{"formula": "AgTlSe", "sg": "Pnma", "case": "-2.4% biaxial strain in the (010) plane", "xc": "PET-OMAD-S (machine-learned potential)", "strain energy [meV/atom]": 3.652, "⟨σ_∥⟩ (tension positive) [GPa]": -1.002}
{"formula": "PbGaAlTe₄", "sg": "P4/nbm", "xc": "HSE06", "enthalpy of formation [eV atom⁻¹]": -0.49}
{"formula": "CuHf₃N₄", "sg": "Pm3̄m", "xc": "r2SCAN", "theoretical density [g/cm³]": 12.23, "mean nearest-neighbour (NN) spacing [Å]": 2.232, "length of lattice vector a [Å]": 4.463, "⟨d_NN⟩ (Cu site, 6-fold coordination) [Å]": 2.232}
{"formula": "MgHfPtZn", "sg": "F-43m", "xc": "WC", "remark": "without LO-TO splitting", "highest Γ-point phonon frequency [cm-1]": 298}
{"formula": "InAl₃P₄", "sg": "R3m", "xc": "TASK", "computed direct band gap [eV]": 3.198}
{"formula": "MgBe5S2Te4", "sg": "P3m1", "case": "-1.5% uniaxial strain along [0001]", "xc": "PBEsol+D3(BJ)", "computed band gap [eV]": 0.37}
{"formula": "chalcopyrite AgGaS₂", "case": "under biaxial strain of +1.5% in the (110) plane", "xc": "DD-r2SCANH", "computed direct band gap [eV]": 2.526, "lab value": "unstrained AgGaS2 (I-42d): band gap 2.64 eV (300 K, direct, absorption)"}
{"formula": "Sr₂CdO₂ClBr", "sg": "I4mm", "xc": "PBEsol+U", "mean clamped-ion dielectric constant": 4.033, "orientationally averaged refractive index in the long-wavelength limit": 2.008, "refractive index difference n_e − n_o": -0.007}
{"formula": "Rb₂InBiIBr₅", "sg": "P1", "case": "in the K₂InBiIBr₅ lattice", "xc": "r2SCAN", "remark": "without LO-TO splitting", "highest Γ-point phonon frequency [cm-1]": 149}
{"formula": "Mg₂Cd₃Te₅", "sg": "I4̄m2", "case": "+2.4% axial strain in the [100] direction", "xc": "PBEsol", "computed direct band gap [eV]": 1.185, "lab value": "Cd0.6Mg0.4Te (alloy, F-43m): band gap 2.35 eV (film, 5 K)"}
{"formula": "ZrAuIn", "sg": "P6₃/mmc", "xc": "r2SCAN", "theoretical density [g/cm³]": 10.90, "mean nearest-neighbour (NN) spacing [Å]": 2.872, "length of lattice vector a [Å]": 4.819, "cell length c [Å]": 6.106, "minimum pair distance r_min around Au sites [Å]": 2.782}
{"formula": "Hf3BN2", "sg": "Immm", "case": "-0.75% biaxial strain in the (001) plane", "xc": "CHGNet 0.3.0 (machine-learned potential)", "mean atomic volume [Å^3/atom]": 12.4}